DFT results

optB86b-vdW gives tin silicide (SnSi5) in Imm2 (pressure: 1 GPa) a computed direct gap Eg,dir of 0.542 eV.
DFT (PBE) gives SiGe in P-3m1 a mean atomic volume of 22.1 Å³ per atom.
DFT (r2SCAN) gives SnPbZrTiO6 in Imm2 a longest O–X distance (X = first-shell neighbor) of 2.096 Å.
PBE+D3(BJ) gives a freestanding sheet of germanium (remark: doubtful) a workfunction of 4.62 eV.
DFT (PBE) predicts that potassium copper niobium selenide (KCu2NbSe4) in Ama2 (biaxially strained by -1.6% in the (001) plane) (remark: doubtful) has an effective mass of electrons of 1.47 m_e.
SCAN predicts that WGeSi in I4mm (biaxially strained by +1.5% in the (001) plane) has a DOS near EF (about ±0.2 eV) of 0.094 states/eV per atom.
DFT (PBE) predicts that PbGeSiO6 in P2 (lattice fixed to that of SnGeSiO6) has an average nearest-neighbor distance ⟨dNN⟩ of 1.724 Å and an avg. NN distance at the Pb site (4 neighbors) of 2.069 Å.
DFT (PBE) gives titanium nickel silicide (TiNiSi) in F-43m (biaxially strained by -2.4% in the (110) plane) a computed direct gap Eg,dir of 1.068 eV.
PET-OMAD-S (machine-learned potential) predicts that cesium sodium selenide (Cs5NaSe3) in P-62m has a Hill shear modulus of 2.76 GPa, a VRH Young's modulus of 7.63 GPa, an elastic modulus C11 of 26.46 GPa, an elastic modulus C12 of 21.59 GPa, an elastic modulus C13 of 1.01 GPa and an elastic modulus C33 of 13.44 GPa.
DFT (r2SCAN) predicts that monoclinic nickel tungsten oxide (non-spin-polarized) has a mean atomic volume of 10.3 Å³ per atom. When NiWO4 (P2/c) is measured, the volume is 10.65 Å³/atom (diffraction).
PET-OMat-S (machine-learned potential) predicts that gallium aluminum phosphide (GaAl4P5) in R3m has a ΔEf of -0.59 eV/atom.
MACE-MPA-0 (machine-learned potential) gives LuPd2Si2 in I4/mmm a mean atomic volume of 16.7 Å³ per atom.
DFT (PBEsol) gives scandium titanium aluminum oxide (Sc2TiAlO6) in Fm-3m a ΔEf of -2.90 eV/atom.
hybrid DFT (HSE06) gives NiAs2 in C2/c (remark: doubtful: the k-points may have missed a band edge, or a crossing of bands) a computed direct gap Eg,dir of 1.523 eV. Experimentally, NiAs2 (β, rammelsbergite, marcasite type, Pnnm) has a band gap of 0.05 eV (ceramic, approximate thermal gap from 400-500 K data, sintered sample, resistivity versus temperature).
DFT (PBEsol) gives PdAu2Cu in P3m1 (at 8 GPa) (remark: doubtful) a mean carrier speed at the Fermi energy of 8.000 10⁵ m/s.
DFT (PBE) gives barium strontium tungsten oxide (BaSrW2O8) in I-4 (remark: doubtful: it includes the strain energy of another functional's geometry) a ΔEf of -2.65 eV/atom.